Benchmark for SrPtGe (P213)

### Lattice constant a
| source | value | notes |
|---|---|---|
| expt. | 6.602 Å | - |
| DFT-r2SCAN | 6.626 Å | calculated |